| Formula | Symmetry | Case | Theory | Remark | Result | experimental value |
|---|---|---|---|---|---|---|
| rock-salt tin telluride | - | - | r²SCAN | - | vL (polycrystal) 3.655 km s⁻¹; speed of sound (shear waves, polycrystal) 2.161 km s⁻¹; ΘD (elastic) 224.0 K | longitudinal speed of sound = 3005 m/s, or 3.005 km/s, transverse speed of sound = 1750 m/s (ultrasonic pulse echo), Debye temperature = 170.5 K (NaCl type, 4.5e+20 carriers per cm³, from elastic constants) |
| V2TaNbO8 | C2/m | +3% uniaxial strain along [100], other dimensions held | GGA-PBE | - | mean nearest-neighbour (NN) spacing 2.014 Å; shortest Nb–neighbor distance in the first coordination shell 2.021 Å; longest Nb–X distance (X = first-shell neighbor) 2.027 Å | - |
| zinc telluride | P6₄22 | - | HSE | - | theoretical energy band gap 1.33 eV | ZnTe (F-43m): band gap = 2.26 eV |
| AlGaInAs₃ | Imm2 | uniaxial strain ε = -1% along [010] | GGA-PBE | - | volume per atom 25.4 Å3/atom | - |
| AgNiAu₂ | F4̄3m | - | EAM (force field) | doubtful: the cell is unstable against strain in DFT | elastic stiffness constant C11 120.4 GPa; elastic stiffness constant C12 141.4 GPa; elastic stiffness constant C44 52.90 GPa | - |
| CdZnS2 | Cm | +1% uniaxial strain along [001] | Stillinger-Weber (force field) | - | volume per atom 22.3 Å3/atom | - |
| As2Te3 | C2/m | -0.8% uniaxial strain along [100] | PBE+D3(BJ) | - | cell length a 13.96 Å; unit-cell parameter b 4.037 Å; lattice parameter c 9.746 Å; density 6.479 g/cm³; mean nearest-neighbour (NN) spacing 2.746 Å; shortest Te–neighbor distance in the first coordination shell 2.687 Å | As2Te3 (C2/m): a = 14.337, b = 4.015, c = 9.887 Å (powder diffraction, on the paper's own axes); unstrained As2Te3 (monoclinic, C2/m): density = 6.25 g/cm³ |
| ZnGa2S4 | R-3m | - | rev-vdW-DF2 | - | volume per atom 20.4 Å3/atom | - |
| Hg₂Pt | P4/mmm | uniaxial strain ε = -1.5% along [110] | r²SCAN | without LO-TO splitting | highest optical phonon frequency at Γ 162 cm⁻¹ | - |
| rock-salt indium antimonide | - | - | GGA-PBEsol | - | DOS within ~0.2 eV of EF 0.620 states/eV per atom; mean magnitude of the group velocity on the Fermi surface 10.19 10⁵ m/s | - |
| WSnO₅ | Pm | (001) plane strained biaxially by +0.8% | GGA-PBE | - | orientationally averaged effective hole mass (harmonic average) 2.148 mₑ | - |
| GeSiO₄ | C222₁ | uniaxial strain ε = -1% along [001] | GGA-PBE | - | energy difference ΔE with respect to the unstrained lattice 0.365 meV per atom; uniaxial tensile stress (negative in compression) -0.444 GPa | - |
| tungsten ditelluride | - | freestanding sheet, uniaxial ΔL/L0 = -1.6% along the in-plane direction orthogonal to a shortest lattice vector | GGA-PBEsol | - | mean nearest-neighbour (NN) spacing 2.698 Å; height difference Δz between the highest and lowest atoms 3.641 Å; shortest W–neighbor distance in the first coordination shell 2.698 Å; longest W–X distance (X = first-shell neighbor) 2.708 Å; resulting in-plane strain in the transverse direction 0.257 % | - |
| AgScO2 | R-3m | on the lattice of AgInO2 | GGA-PBE | - | theoretical minimum direct band gap 2.821 eV | - |
| Ti₃NbO₈ | C2/m | (100) plane strained biaxially by -2.4% | r²SCAN | - | cell length a 9.599 Å; unit-cell parameter b 5.828 Å; lattice parameter c 4.552 Å; density 4.753 g/cm³; mean nearest-neighbour (NN) spacing 1.959 Å; shortest Nb–neighbor distance in the first coordination shell 1.981 Å | - |
| Ti₂Li₄SiGeO₁₀ | P4̄m2 | - | GGA-PBEsol | - | orientationally averaged effective hole mass (harmonic average) 1.512 mₑ | - |
| KAsTe2 | P4/mbm | - | PET-MAD-S 1.6 (machine-learned potential) | - | heat of formation -0.33 eV atom⁻¹ | - |
| W₃NbS₂Se₆ | P3m1 | (0001)-plane biaxial strain: +3.6%, cell clamped out of plane | GFN1-xTB (tight binding) | - | DOS within ~0.4 eV of EF 0.321 states/eV per atom; energy difference ΔE with respect to the unstrained lattice 26.12 meV per atom; average of the two in-plane principal stresses (tension taken as positive) 6.033 GPa | - |
| CrTiC | P3m1 | - | optB88-vdW | - | volume per atom 11.2 Å3/atom | - |
| Pb₄SnSSe₄ | C2/m | - | GLLB-SC | - | theoretical minimum direct band gap 0.407 eV | - |
| rhombohedral Bi | R-3m | -3% uniaxial strain along [1-100] | AM05 | doubtful | DOS within ~0.2 eV of EF 0.105 states/eV per atom | - |
| alpha-titanium(III) oxide | - | (101̄0) plane strained biaxially by +2% | GFN1-xTB (tight binding) | - | volume per atom 9.7 Å3/atom | unstrained Ti2O3 (R-3c): volume = 10.44 Å³/atom (diffraction) |
| GaIn₂ScN₄ | Cm | (001) plane strained biaxially by -1.5% | GGA-PBEsol | - | me* 0.15 mₑ | - |
| HfZr3Ti2N6 | Cm | -0.5% biaxial strain in the (001) plane | RPBE | - | DOS within ~0.4 eV of EF 0.371 states/eV per atom | - |
| Ta2SiN | P4/mmm | - | TPSS | - | DOS within ~0.2 eV of EF 0.522 states/eV per atom; mean magnitude of the group velocity on the Fermi surface 6.362 10⁵ m/s | - |
| WMoTe4 | - | sheet, +6% uniaxial strain along a shortest lattice vector, other dimensions held | HSE03 | - | theoretical minimum direct band gap 1.078 eV | - |
| PbLaLiP₂ | Pmmm | - | PET-OMat-S (machine-learned potential) | - | volume per atom 22.2 Å3/atom | - |
| WSeTe | - | freestanding sheet | GGA-PBE | - | VBM depth below vacuum 4.75 eV | - |
| Zn₂CdMgSe₄ | P3m1 | - | MACE-MPA-0 (machine-learned potential) | - | isotropic shear modulus μ (Hill approximation) 18.92 GPa; E_VRH 50.17 GPa; elastic stiffness constant C11 74.50 GPa; elastic stiffness constant C12 38.15 GPa; elastic stiffness constant C13 29.29 GPa; elastic stiffness constant C33 90.87 GPa | - |
| MoHfN₂ | P6̄m2 | - | PET-OMat-S (machine-learned potential) | - | volume per atom 10.9 Å3/atom | - |
| PtMoSe2Te2 | Pm | - | vdW-DF-cx | - | heat of formation -0.14 eV atom⁻¹ | - |
| Ti₂WTa₄C₇ | Cm | (001) plane strained biaxially by -2.4% | GGA-PBE | - | volume per atom 10.5 Å3/atom | - |